First-principles data

TaNb4C5 in Immm; r2SCAN; bulk elastic modulus: 318 GPa
YbMn2AsN in Cmcm; r2SCAN; bulk elastic modulus: 80 GPa
Ag2S3 in C2/c; r2SCAN+rVV10; bulk elastic modulus: 54 GPa
Li2CdSnS4 in C2/m; r2SCAN+rVV10; bulk elastic modulus: 29 GPa
LiAuIn3Pb in Cmcm; r2SCAN; bulk elastic modulus: 46 GPa
W3Mo2O15 in P21/m; r2SCAN+U+rVV10; bulk elastic modulus: 73 GPa
TlGa11As12 in P3m1; r2SCAN; bulk elastic modulus: 70 GPa
beryllium carbide (Be2C) in Fm-3m; r2SCAN+rVV10; bulk elastic modulus: 208 GPa
BaHI in P4/nmm; r2SCAN+rVV10; bulk elastic modulus: 30 GPa
K2PaTaO6 in Fm-3m; r2SCAN; bulk elastic modulus: 172 GPa
Sn5Te6 in R-3m; r2SCAN+rVV10; bulk elastic modulus: 37 GPa
BaAc9Ge2S8 in P4/nmm; r2SCAN; bulk elastic modulus: 66 GPa
Mn3Fe10Au3N14 in R-3m; r2SCAN; bulk elastic modulus: 171 GPa
BaSc4SnSbTe4 in P2/m; r2SCAN; bulk elastic modulus: 40 GPa
CaLu2O4 in Fd-3m; r2SCAN; bulk elastic modulus: 130 GPa
Ti2Ni4Pd5Al in P4/mmm; LDA; bulk elastic modulus: 224 GPa
alpha-lithium iridate in C2/m; r2SCAN; bulk elastic modulus: 134 GPa [measured: bulk modulus = 106 GPa (single crystal, synchrotron single-crystal XRD to 3.8 GPa)]
boron trioxide (B2O3) in I4/mcm; r2SCAN; bulk elastic modulus: 29 GPa [measured: B2O3 (amorphous): bulk modulus = 12.1 GPa (293 K)]
NaMg3Ga3Te8 in P-4; r2SCAN; bulk elastic modulus: 32 GPa
K8PdI6 in Fm-3m; r2SCAN+rVV10; bulk elastic modulus: 11 GPa
InMo3S3 in P63/m; r2SCAN+rVV10; bulk elastic modulus: 46 GPa
Li2Ni7O8 in P-3m1; r2SCAN+U; bulk elastic modulus: 181 GPa
potassium digermanate (K2Ge2O5) in P21/c; r2SCAN; bulk elastic modulus: 36 GPa
Ca2Y2O5 in R-3m; r2SCAN+rVV10; bulk elastic modulus: 132 GPa